Calculated properties

BiSe2(10-1) (C2/m) covered by K2PtCl4(100) (P4/mmm); r2SCAN+rVV10 with HSE06 band edges; E_v(K2PtCl4) - E_v(BiSe2) -0.70 eV; E_c(K2PtCl4) - E_c(BiSe2) 1.67 eV
Au1 Nb2 Ni9 [#123]; r2SCAN; V_zz at the Au nucleus -1.53 ×10²¹ V/m²; EFG asymmetry parameter η at the Au site 0.00
Mo1 Pd1 V2 [#123]; r2SCAN; T_N 225 K; maximum magnon velocity 29 km/s
R-Nb2O5 [#12], hafnium atom occupying a niobium lattice site (HfNb); r2SCAN with HSE06 band edges; no. of unpaired electrons for defect charge +1 0.00
Ag2 Au1 Rb1 Se2 [#58]; r2SCAN+rVV10; V_zz at the Au nucleus -33.0 ×10²¹ V/m²; EFG asymmetry parameter η at the Au site 0.25; absolute value of the nuclear quadrupole coupling constant of gold 436 MHz; Au NQR frequency ν_NQR (highest line) 220 MHz
dolomite-type BaTi(BO3)2, niobium atom occupying a titanium lattice site (NbTi); r2SCAN with HSE06 band edges (remark: further charges may be stable; The perfect crystal gains by a distortion that a defect or a carrier set off in another calculation, so it is probably unstable at 0 K, and these numbers are for the undistorted form); (0/+) thermodynamic transition level below the conduction band edge 0.85 eV
Co6 Hf5 Sc1 [#71]; r2SCAN with spin–orbit coupling; magnetic anisotropy constant K 0.27 MJ/m³; magnetic anisotropy ΔE 0.054 meV per magnetic atom
NaGdF4 [I41/amd]; r2SCAN with spin–orbit coupling; magnetic anisotropy constant K 0.027 MJ/m³; magnetic anisotropy ΔE 0.014 meV per magnetic atom
Cu1 P2 [#14], on the r2SCAN structure; G₀W₀@PBE; theoretical bandgap energy 1.4 eV; vs expt.: band gap 1.55 eV (optical absorption edge at room temperature)
Rb2(OH)Br [P21/m], Ba on Rb's site, site 2e at 0.22 0.25 0.96, in the growth that favours it most; r2SCAN+rVV10 with HSE06 band edges (remark: further charges may be stable); midgap formation energy -0.37 eV
Pt1 Rh2 V1 [#123]; r2SCAN with spin–orbit coupling; m_orb(V) for M ∥ c 0.008 μ_B
B2 Hf3 Ir5 [#127], holes; r2SCAN with spin–orbit coupling (remark: The undoped crystal's own electrons and holes change the coefficient by 10 μV/K or more up to 10²¹ per cm³ at 300 K, up to 10²¹ at 600 K and up to 10²¹ at 900 K, and the second set's often at heavier doping and lower temperature too. Those values, of which some even have their sign reversed, hang on the overlap, and on giving electrons and holes the same relaxation time. r2SCAN can close a real gap. HSE06 gives these bands no gap); thermoelectric power at 600 K and a carrier density of 1e+21 cm⁻³ -3 μV K⁻¹
ordered Mg0.8Cd0.2Te [#156], conduction-band electrons; HSE06 with spin–orbit coupling; peak τ-scaled power factor σS²/τ at 300 K 1.5 ×10¹⁰ W/(m K² s); peak τ-scaled power factor σS²/τ at 600 K 2.9 ×10¹⁰ W/(m K² s); peak τ-scaled power factor σS²/τ at 900 K 6.6 ×10¹⁰ W/(m K² s)
Au1 Hf1 Te3 Tl1 [#11], 197Au Mössbauer parameters; r2SCAN+rVV10; QS(Au) 0.43 mm/s; V_zz at the Au nucleus 3.77 ×10²¹ V/m²; EFG asymmetry parameter η at the Au site 0.72
La3CoSb [Pm-3m]; r2SCAN+rVV10; V_zz at the La nucleus 10.1 ×10²¹ V/m²; EFG asymmetry parameter η at the La site 0.00; absolute value of the nuclear quadrupole coupling constant of lanthanum 50.3 MHz; La NQR frequency ν_NQR (highest line) 10.8 MHz; V_zz at the Co nucleus 0.00 ×10²¹ V/m²; V_zz at the Sb nucleus 0.00 ×10²¹ V/m²
Ni1 Pt2 Ti1 [#123]; r2SCAN; V_zz at the Pt nucleus 11.6 ×10²¹ V/m²; EFG asymmetry parameter η at the Pt site 0.79
Cr1 F4 Sn1 [#109]; r2SCAN with spin–orbit coupling; orbital magnetic moment of chromium with spins along the a axis -0.016 μ_B
O1 Zn1 [#156]; r2SCAN; Zn RMS displacement per axis at 298 K 0.087 Å; O RMS displacement per axis at 298 K 0.084 Å
Ba3 La4 O9 [#146]; GW (G₀W₀@r2SCAN); theoretical smallest direct gap 4.68 eV; theoretical band gap with SOC 4.64 eV; theoretical minimum direct band gap with spin-orbit coupling 4.64 eV
Au2 In1 Sc1 [#123]; r2SCAN; absolute value of the nuclear quadrupole coupling constant of gold 96.3 MHz; Au NQR frequency ν_NQR (highest line) 48.2 MHz
Cr1 Ni1 Se4 [#12]; r2SCAN with spin–orbit coupling; magnetic anisotropy constant K 0.93 MJ/m³; magnetic anisotropy ΔE 0.68 meV per magnetic atom
Br10 Pr6 Rh1 [#2]; r2SCAN+rVV10; ΔE_f -1.8 eV per atom
Cl6 Cs2 Li1 Ni1 [#164]; HSE06; maximum magnitude of the atomic-sphere moment μ(Ni) 1.24 μ_B
K2 O8 Pd1 S2 [#2], at 300 K; r2SCAN; median relaxation time of heat-carrying phonons along the highest-κ direction 3.2 ps
ordered Hf0.5Ti0.5Mn [#123]; r2SCAN with spin–orbit coupling; m_orb(Hf) for M ∥ c -0.111 μ_B; orbital magnetic moment of hafnium with spins along the a axis -0.068 μ_B; orbital magnetic moment of titanium with spins along the a axis -0.026 μ_B
Ir1 Mg3 Sr1 [#129]; r2SCAN; absolute value of the nuclear quadrupole coupling constant of iridium 16.3 MHz; Ir NQR frequency ν_NQR (highest line) 8.13 MHz
Ag2 Cd1 S1 Se3 Sn1 [#8], tin vacancy (VSn); HSE06; (+/2+) thermodynamic transition level above the valence band edge 0.37 eV; (+/2+) thermodynamic transition level below the conduction band edge 0.46 eV; (0/+) thermodynamic transition level above the valence band edge 0.69 eV; (0/+) thermodynamic transition level below the conduction band edge 0.13 eV
Al2 Ca3 Si2 [#71], holes; HSE06 with spin–orbit coupling; thermoelectric power at 300 K and a carrier density of 1e+21 cm⁻³ -3 μV K⁻¹
Hg2 Mg1 [#139]; r2SCAN; V_zz at the Hg nucleus -18.2 ×10²¹ V/m²; EFG asymmetry parameter η at the Hg site 0.00
Ba2YTaO6 [I4/m], Ba on Y's site, in the growth that favours it most; r2SCAN with HSE06 band edges; defect formation energy ΔH_D,q (q = 0, E_F = E_V) 2.09 eV; defect formation energy ΔH_D,q (q = -1, E_F = E_V) 3.20 eV
Ga1 Pt1 Y1 Zn2 [#44]; r2SCAN; V_zz at the Pt nucleus -16.8 ×10²¹ V/m²; EFG asymmetry parameter η at the Pt site 0.48
ordered CuAlTe0.5S1.5 [#5]; r2SCAN (remark: signs depend on the cell's orientation); bare electronic contribution to r22 0.83 pm/V; bare electronic contribution to r63 0.25 pm/V; bare electronic contribution to r52 0.24 pm/V; bare electronic contribution to r43 -0.09 pm/V; bare electronic contribution to r61 0.70 pm/V; bare electronic contribution to r41 0.24 pm/V